Simulation summary

formula	space group	system	measured	theory	remark	result
ordered Mg0.25Cd0.375Hg0.375O	#6	-	-	SevenNet-l3i5 (machine-learned potential)	-	polycrystalline shear modulus in the Voigt-Reuss-Hill approximation 17.71 GPa; modulus of elasticity (Hill average) 49.81 GPa; polycrystalline Poisson's ratio ν (Hill average) 0.406; longitudinal sound speed in the polycrystalline material 3.980 km/s; aggregate shear-wave velocity V_S 1.580 km/s; Debye temperature derived from elastic moduli 210.1 K
calcium carbide (CaC2)	#166	-	CaC2 (P-1): volume 16.32 Å³/atom (diffraction)	r²SCAN	-	cell volume per atom 17.0 Å^3/atom
ordered ZnSn0.5Ge0.5O3	#146	-	-	rigid-ion Morse (force field)	-	bulk elastic modulus 210 GPa
WMo3S8	Imm2	-	-	GGA-PBEsol	doubtful	electron effective mass m* 0.60 m₀
H3AlO3	P212121	-2% biaxial strain in the (001) plane	-	GGA-PBE	-	strain energy 4.986 meV atom⁻¹; average in-plane stress (tensile positive) -5.378 GPa
Ca2WTeO8	#82	-3% biaxial strain in the (100) plane, other dimensions held	-	GGA-PBEsol	-	electron effective mass m* 1.16 m₀
platinum (Pt)	#225	-	bulk modulus 277 GPa (fcc)	LDA	-	bulk elastic modulus 303 GPa
K2MnF6	Fm-3m	on the lattice of Rb2MnF6	-	GGA-PBEsol	-	mean nearest-neighbor separation 2.086 Å; average of the 12 shortest interatomic distances from the K site 3.007 Å
YInN2	P4/nmm	-	-	HSE03	-	calculated energy band gap 1.50 eV
ZrTi3CrN5	I4mm	-	-	HSE06	-	magnetic moment 0.23 μB/atom
ordered Hf0.5Zr0.5Ge0.5Si0.5O4	#82	-	-	mBJ	-	calculated energy band gap 5.54 eV
gallium oxide (Ga2O3)	#60	-	Ga2O3 (beta, monoclinic, C2/m): electron mass 0.28 m_e	r²SCAN	-	electron effective mass m* 0.23 m₀
WCrB8	#12	-4.5% biaxial strain in the (100) plane, other dimensions held	-	LDA	-	electronic DOS in a window of about ±0.2 eV centered on the Fermi energy 0.095 states/eV per atom
ordered In0.5Ga0.5N	#156	-	-	PW91	-	cell volume per atom 14.0 Å^3/atom
In3PAs2	P3m1	-2% uniaxial strain along [0001]	-	GFN1-xTB (tight binding)	-	strain energy 2.111 meV atom⁻¹; stress along the uniaxial loading direction (positive for tension) -1.201 GPa
ordered CdS0.4Se0.4Te0.2	#119	-	-	GGA-PBEsol	-	m_h* (harmonic average over directions) 0.166 m₀; polycrystalline shear modulus in the Voigt-Reuss-Hill approximation 15.68 GPa; modulus of elasticity (Hill average) 42.81 GPa; C11 80.70 GPa; C12 33.38 GPa
LiAsCr4O8	#44	-	-	SevenNet-0 (machine-learned potential)	doubtful	lowest optical phonon frequency at Γ (imaginary shown as negative) 141.4 cm⁻¹
o-phosphorus pentoxide	-	-	-	GGA-PBEsol	doubtful	m_h* (harmonic average over directions) 5.977 m₀
ordered InP0.5As0.25Sb0.25	#121	-	-	r²SCAN	doubtful: the gap is so narrow that the bands may be inverted	electron effective mass m* 0.02 m₀
AlB2-type magnesium diboride	-	+4.5% uniaxial strain along [1-100]	-	PBEsol+D3(BJ)	-	density of states at the Fermi level 0.228 states/eV per atom; Fermi-surface average of v_F 8.704 10⁵ m/s; strain energy 23.55 meV atom⁻¹; stress along the uniaxial loading direction (positive for tension) 18.17 GPa
Ta2ZnSn	#47	+0.8% biaxial strain in the (001) plane	-	GGA-PBE	-	lowest optical phonon frequency at Γ (imaginary shown as negative) -53.39 cm⁻¹
TaTi3Si4	#47	-	-	GGA-PBE	-	cell volume per atom 14.9 Å^3/atom
rock-salt InAs	Fm-3m	-	InAs (F-43m): volume 27.79 Å³/atom (diffraction)	GFN1-xTB (tight binding)	-	cell volume per atom 19.5 Å^3/atom
ScNbO4	P-4m2	-	ScNbO4 (monoclinic wolframite-type, P2/c): band gap 4.8 eV (powder, UV-vis diffuse reflectance)	PW91	-	calculated minimum direct energy gap 2.212 eV